Calculated properties

| formula | symmetry | case | theory | remark | result | experiment |
|---|---|---|---|---|---|---|
| LaScPtSi2 | I-4m2 | - | DFT-PBEsol | - | N(E) within ~0.2 eV of EF 0.318 states/eV per atom; arithmetic mean of the Voigt and Reuss shear moduli 59.84 GPa; E_VRH 153.6 GPa; C11 188.0 GPa; C12 88.26 GPa; C13 80.17 GPa | - |
| Ni2 W1 | P6/mmm, No. 191 | - | rMS-RPBEl | - | N(E) within ~0.2 eV of EF 0.728 states/eV per atom; average Fermi velocity 4.550 10⁵ m/s | - |
| MgLaNS | P4/mmm | - | DFT (r2SCAN) | - | mass density 4.541 g/cm³; mean NN distance 2.565 Å; cell length a 3.628 Å; lattice parameter c 5.814 Å; mean bond length between the La site and its 6 nearest neighbours 2.679 Å | - |
| H6 Ir1 Y1 | R-3m, No. 166 | - | rVV10 | - | calculated band gap 2.0 eV | - |
| KLi2SbS4 | I-42m | - | hybrid DFT (HSE06) | - | calculated minimum direct band gap 3.401 eV; arithmetic mean of the Voigt and Reuss shear moduli 14.09 GPa; E_VRH 35.76 GPa; C11 52.31 GPa; C12 23.47 GPa; C13 17.88 GPa | - |
| N2 Ta1 V1 | P31m, No. 157 | on the lattice of TaNbN2 | DFT-PBEsol | doubtful | N(E) within ~0.4 eV of EF 0.312 states/eV per atom | - |
| Ba1 Cd1 Ga3 | I-4m2, No. 119 | - | TM | - | N(E) within ~0.2 eV of EF 0.321 states/eV per atom | - |
| Ga1 In1 Lu2 N5 Sc1 | Imm2, No. 44 | - | DFT-PBEsol | - | hole eff. mass (directional harmonic avg.) 0.431 m_e; ω_max(Γ) of the simulation cell 621.7 cm⁻¹ | - |
| Ga2Al2PSb2As | C2 | - | revPBE0+SOC | - | compression modulus 65 GPa | - |
| β-lithium antimonide | - | - | r²SCAN+D3(BJ) | - | average volume per atom 17 A^3/atom | volume 17.75 Å³/atom (diffraction) |
| Co4 Sc1 Zn1 | F-43m, No. 216 | - | PBEsol+SOC | - | N(E) within ~0.2 eV of EF 1.288 states/eV per atom; largest atomic spin magnetic moment 1.278 Bohr magnetons; largest absolute orbital contribution to an atom's magnetic moment 0.108 Bohr magnetons | - |
| H5 In1 K2 | P4/mmm, No. 123 | - | DFT (LDA) | - | calculated band gap 0.3 eV | - |